compound, space group, case, theory, remark, result, observed
ZrTi3NbN5, "I4mm, tetragonal", "substitutional sulfur impurity at the nitrogen site (next to 1 Nb and 5 Ti), 10% S", PBEsol, -, average DOS within approximately ±0.4 eV of the Fermi level 0.419 states/eV per atom, -
LiMg, "Amm2, orthorhombic", "neutral missing magnesium atom, under -1.5% of biaxial strain in the (10-10) plane, 32-atom cell", PBE+D3(BJ), -, average DOS within approximately ±0.4 eV of the Fermi level 0.447 states/eV per atom, -
InSb3Te6, "Cm, monoclinic", -, r²SCAN+D4, -, average DOS within approximately ±0.4 eV of the Fermi level 0.129 states/eV per atom, -
Be4NiSi, "F-43m, cubic", -, RPBE, doubtful, average DOS within approximately ±0.4 eV of the Fermi level 0.250 states/eV per atom, -
TiNbGe4, "F222, orthorhombic", -, AM05, -, average DOS within approximately ±0.4 eV of the Fermi level 0.355 states/eV per atom, -
Zr2Ti3N5, "C2/m, monoclinic", -, r²SCAN, -, average DOS within approximately ±0.4 eV of the Fermi level 0.402 states/eV per atom, -
vulcanite copper monotelluride, "Pmmn, orthorhombic", "substitutional bismuth impurity at the tellurium site, 25% Bi", PBE+D3(BJ), -, average DOS within approximately ±0.4 eV of the Fermi level 0.375 states/eV per atom, -
B1 hafnium nitride, -, "neutral missing nitrogen atom, 32-atom cell", PBEsol, -, average DOS within approximately ±0.4 eV of the Fermi level 0.320 states/eV per atom, -
PdAu2Ag2Sb, "P-4m2, tetragonal", "substitutional cadmium impurity at the silver site (next to 4 Au and 4 Pd), 25% Cd", LDA, -, average DOS within approximately ±0.4 eV of the Fermi level 0.425 states/eV per atom, -
CdI2-type zirconium ditelluride, -, -, LDA, -, average DOS within approximately ±0.4 eV of the Fermi level 0.324 states/eV per atom, -
LaMnSi2, "Cmcm, orthorhombic", "neutral manganese self-interstitial, 32-atom cell", r²SCAN, -, average DOS within approximately ±0.4 eV of the Fermi level 0.429 states/eV per atom; spin polarization near the Fermi level -16.23 %; total magnetization of the cell 17.35 μ_B; highest spin moment of any atom 2.169 μ_B, -
rock-salt TaC, Fm-3m, "neutral C vacancy, 32-atom cell", PBE, -, average DOS within approximately ±0.4 eV of the Fermi level 0.323 states/eV per atom, -
tetragonal WSi2, I4/mmm, "Ge substituting for Si, 1 in 18", optB88-vdW, -, average DOS within approximately ±0.4 eV of the Fermi level 0.130 states/eV per atom, -
TaNbC, "P3m1, trigonal", -, PBEsol, -, average DOS within approximately ±0.4 eV of the Fermi level 0.386 states/eV per atom; modulus of rigidity (Hill average) 128.2 GPa; Hill Young's modulus E_H 329.3 GPa; elastic stiffness coefficient c11 465.0 GPa; elastic stiffness coefficient c12 159.0 GPa; elastic stiffness coefficient c13 138.5 GPa, -
HfTi3N4, Cmmm, -, r²SCAN+SOC, -, average DOS within approximately ±0.4 eV of the Fermi level 0.410 states/eV per atom, -
ZrTa6C7, "C2/m, monoclinic", "substitutional nitrogen impurity at the carbon site (site 4 of 4), 1 in 21", PBE, -, average DOS within approximately ±0.4 eV of the Fermi level 0.306 states/eV per atom, -
lautite (CuAsS), Pnma, "neutral S vacancy, 24-atom cell", r²SCAN, -, average DOS within approximately ±0.4 eV of the Fermi level 0.074 states/eV per atom, -
Nb4RuAlC2, "P-3m1, trigonal", -, rSCAN, -, average DOS within approximately ±0.4 eV of the Fermi level 0.475 states/eV per atom, -
Ta2WMoS8, "Pmm2, orthorhombic", "neutral molybdenum-on-tantalum antisite (site 1 of 2), 24-atom cell", PBE+D3(BJ), -, average DOS within approximately ±0.4 eV of the Fermi level 0.280 states/eV per atom, -
titanium diselenide, -, "substitutional bismuth impurity at the titanium site in a sheet, 8.33% Bi", PBEsol, -, average DOS within approximately ±0.4 eV of the Fermi level 0.259 states/eV per atom, -
SrMn2P2, "P-3m1, trigonal", -, LDA, -, average DOS within approximately ±0.4 eV of the Fermi level 0.864 states/eV per atom; spin polarization near the Fermi level -9.69 %; highest spin moment of any atom 1.541 μ_B, -
NiPtAg6Cu8, "Pm, monoclinic", -, r²SCAN+rVV10, -, average DOS within approximately ±0.4 eV of the Fermi level 0.363 states/eV per atom, -
iron orthogermanate, "Fd-3m, cubic", -, PBE, -, average DOS within approximately ±0.4 eV of the Fermi level 0.451 states/eV per atom; spin polarization near the Fermi level -98.90 %; highest spin moment of any atom 3.696 μ_B, "ordered moment 3 μB (for Fe, give or take 0.1, in a non-coplanar order with six propagation vectors, by neutron diffraction, on a single crystal)"
MnCoSi, Pnma, -, r²SCAN, -, average DOS within approximately ±0.4 eV of the Fermi level 0.400 states/eV per atom; spin polarization near the Fermi level -34.39 %; highest spin moment of any atom 3.113 μ_B, "ordered moment 2.2 μB (for Mn, roughly, in the non-collinear state)"